| Formula | Symmetry | experimental value | Theory | Volume [Å³/atom] |
|---|---|---|---|---|
| CoRh | P3m1, No. 156 | - | MACE-MPA-0 (machine-learned potential) | 12.9 |
| rutile zinc(II) fluoride | P4₂/mnm, No. 136 | volume 11.55 Å³/atom (diffraction) | r2SCAN | 11.5 |
| Co₃Li₄MnO₈ | P2/m, No. 10 | - | PET-OMat-S (machine-learned potential) | 8.5 |
| ClInLiP | R3m, No. 160 | - | PBE+D3(BJ) | 22.2 |